CuAl7 (C2/m, no. 12), cadmium-for-aluminum substitution (site 1 of 4), sublattice concentration 1/21 by PBEsol -> average DOS within approximately ±0.4 eV of the Fermi level 0.382 states/eV per atom
(11-20) Cd2SSe surface (P3m1, no. 156), 8.4 Å thick layer by HSE06@PBE -> ionization energy 6.58 eV
ZrSnSiGeO8 (Pmmm, no. 47) by r²SCAN -> volume 10.7 A^3/atom
(110) TiSnS4 surface (Imma, no. 74), 5.0 Å thick layer by revTPSS (remark: doubtful: it includes the strain energy of another functional's geometry) -> specific surface energy 0.32 J m⁻²
MgZnO2 (R-3m) by r²SCAN -> calculated lowest direct bandgap 2.978 eV; vs experiment: MgZnO2 (alloy, P63mc): band gap = 4.5 eV (film)
ScInAl2N4 (P3m1, no. 156) by PET-OMat-S+D3(BJ) (machine-learned potential) -> volume 12.6 A^3/atom
Mo4Se5S3 (Cm) by r²SCAN+D3(BJ) -> average interlayer distance d 6.408 Å
Sc2TaNbO8 (P2, no. 3), neutral copper in an interstitial position, relative to the pure elements, supercell of 24 atoms by r²SCAN+D3(BJ) (remark: doubtful: it includes the strain energy of another functional's geometry) -> formation energy 3.76 eV
Sc3RuIr2P3 (Amm2, no. 38) by PBEsol -> lattice parameter along the a axis 3.790 Å, lattice parameter b 11.00 Å, lattice constant c 6.352 Å
(001) rock-salt AlN surface, 6.1 Å thick layer by PBEsol -> ionization energy 4.95 eV; vs experiment: AlN (P63mc): ionisation energy = 9.5 eV (air-exposed epitaxial film, unchanged after sputter and anneal, synchrotron ARUPS)
K2ReICl5 (I4mm, no. 107) by RPBE (remark: doubtful: it includes the strain energy of another functional's geometry) -> energy of mixing ΔE_mix (reference states: K2ReI6 and K2ReCl6, both in space group Fm-3m) 15.06 meV per atom
Ru4GeSi3 (R3, no. 146), indium-for-germanium substitution, sublattice concentration 1/4 by PBEsol -> ΔE_sub 1.60 eV
NbWAl6 (P4/mmm, no. 123), neutral missing aluminum atom (next to 8 Al, 2 Nb and 2 W), relative to the pure elements, supercell of 32 atoms by r²SCAN -> formation energy 1.15 eV
KIF4 (Fmmm, no. 69), selenium-for-iodine substitution, sublattice concentration 1/4 by LDA -> total spin moment per cell 1 μB, maximum local spin moment 0.648 μB
Y2C2IBr (Cm, no. 8), 2D sheet, N = 2 layers by PBE+D3(BJ) -> average nearest-neighbor distance ⟨dNN⟩ 2.210 Å, thickness t measured between outermost atomic centres 16.92 Å, average interlayer distance d 10.10 Å
(110) inverse Heusler Fe2NiSi surface, 3.9 Å thick layer by PBEsol -> calculated band gap Eg 0.00 eV
delta-GaSe, 2D sheet, N = 4 layers by LDA -> calculated lowest direct bandgap 1.073 eV; vs experiment: GaSe (P63mc): band gap = 2.3 eV (film, 3 layers, 77 K, scanning tunnelling spectroscopy)
(11-20) NaMoO2 surface (R-3m, no. 166), 4.2 Å thick layer by RPBE -> E_vac − EF 1.86 eV
K2BrI (P4/mmm, no. 123), selenium-for-bromine substitution, sublattice concentration 1/8 by PBE -> lattice parameter along the a axis 4.211 Å, lattice constant c 8.276 Å, mean distance between the dopant and its 8 nearest neighbours 3.576 Å, change in cell volume per atom -0.092 %
LiHS (Ama2, no. 40) by HSE06@PBE -> calculated maximum bandgap in the neighbourhood of the Fermi energy 4.494 eV, calculated HOMO-LUMO gap 4.494 eV
(10-10) ZrV2N3 surface (P-3m1, no. 164), 10.4 Å thick layer by PBE (remark: doubtful: it includes the strain energy of another functional's geometry) -> specific surface energy 1.81 J m⁻²
GeCSi6O16 (P-4, no. 81) by r²SCAN+rVV10 (remark: doubtful: it includes the strain energy of another functional's geometry) -> energy of mixing ΔE_mix (reference states: GeSi3O8 and CSi3O8, both in space group P-4) -0.404 meV per atom
Al2NP (P3m1), (11-20) surface, 7.0 Å film by SCAN -> electron affinity χ 3.63 eV
In4TeSeS2 (P3m1, no. 156) by LDA -> calculated HOMO-LUMO gap 0.075 eV